DFT results

- 15R-ZnS: Stillinger-Weber (force field) atomic volume 19.7 Å^3/atom; vs measured: volume 19.85 Å³/atom (15-layer polytype, diffraction)
- tetragonal Sc4HfAg in P4/mmm: PET-OMat-S (machine-learned potential) elastic constant C44 41.35 GPa, Voigt-Reuss-Hill Poisson ratio ν_VRH 0.316, longitudinal wave velocity of the polycrystalline aggregate 4.235 km s⁻¹, S-wave velocity of the polycrystalline material 2.195 km s⁻¹, Debye temperature ΘD from the average sound velocity 257.7 K